Calculated properties

C31H19N3 (Cc) (-1.5% biaxial strain in the (001) plane) was studied in PET-OMAD-S+D3(BJ) (machine-learned potential), where its volume equals 9.6 Å³ per atom. In experiments on unstrained C31H19N3 (Cc), the volume is 10.31 Å³/atom (102 K, diffraction).